First-principles data

- zirconium tungsten nitride ZrW3N4 in No. 221: PW91 formation energy per atom -0.27 eV per atom
- A15 Mo3Ga in Pm-3n: LDA V/N 14.5 Å^3/atom [experiment: volume 15.06 Å³/atom (40 K, diffraction)]